Calculated properties

compound & symmetry & case & theory & result & observed \\
\hline
ordered ZnS0.2Te0.8 & R3m, #160 & [11-20], [0001] shear strain component = +3.38% & HSE06 & lowest optical phonon at the zone centre (negative if imaginary) 31.08 cm⁻¹ & - \\
Al5In & P4/mmm, #123 & - & HSE06 & lowest optical phonon at the zone centre (negative if imaginary) 19.95 cm⁻¹ & - \\
ZrCo3B & Pm-3m & on the lattice of ZrRh3B & GAM & lowest optical phonon at the zone centre (negative if imaginary) 99.43 cm⁻¹ & - \\
ordered Sc0.25In0.25Al0.5N & P2/m, #10 & - & PET-MAD-S 1.6 (machine-learned potential) & lowest optical phonon at the zone centre (negative if imaginary) 175.7 cm⁻¹; mean lattice thermal conductivity at 300 K 14.88 W/(m K); mean lattice thermal conductivity at 300 K with a single isotope of each element 14.90 W/(m K) & - \\
Ta2K3PO9 & P-3m1, #164 & - & r²SCAN & lowest optical phonon at the zone centre (negative if imaginary) 151.9 cm⁻¹; mean electronic relative permittivity 4.680; long-wavelength refractive index (mean over directions) 2.163; birefringence (extraordinary less ordinary index) -0.002 & - \\
Al4Sc3YGe4 & Cm, #8 & - & r²SCAN & lowest optical phonon at the zone centre (negative if imaginary) 112.1 cm⁻¹ & - \\
Ga2Ru & Fddd, #70 & -1% (100) biaxial strain & PBEsol & lowest optical phonon at the zone centre (negative if imaginary) 74.09 cm⁻¹; mean lattice thermal conductivity at 300 K 8.924 W/(m K); mean lattice thermal conductivity at 300 K with a single isotope of each element 9.194 W/(m K) & unstrained Ga2Ru (Fddd): thermal conductivity 7 W/(m K) (polycrystal, 95% dense, 295 K, laser flash) \\
K2SeCl4 & I4/mmm & - & PBE0 & lowest optical phonon at the zone centre (negative if imaginary) 55.18 cm⁻¹ & - \\